tetragonal Ag1 Au1 Br6 Cs2 (I4/mmm)
functional: HSE06 hybrid DFT
calculated minimum direct band gap: 0.96 eV

monoclinic Br3 I3 Na1 (Cm)
functional: HSE06 hybrid DFT
calculated minimum direct band gap: 1.88 eV

triclinic tin dithiocyanate (P-1)
functional: HSE06 hybrid DFT
calculated minimum direct band gap: 3.24 eV
lab value: optical gap = 3.37 eV (powder, diffuse reflectance)

Au4P2S6 (C2/m)
functional: HSE06 hybrid DFT
calculated minimum direct band gap: 2.15 eV

monoclinic Br5 K3 N1 Na3 O2 (Cm)
functional: HSE06 hybrid DFT
calculated minimum direct band gap: 4.71 eV

orthorhombic As1 In3 Se3 (Pmm2)
functional: r²SCANh
calculated minimum direct band gap: 1.09 eV
crystallographic density Dx: 5.21 g/cm³

rhombohedral Ag1 Li1 Nb2 O6 (R3)
functional: HSE06 hybrid DFT
calculated minimum direct band gap: 3.67 eV

Hg2CdCl4 (C2/m)
functional: HSE06+D3
calculated minimum direct band gap: 4.20 eV
crystallographic density Dx: 6.03 g/cm³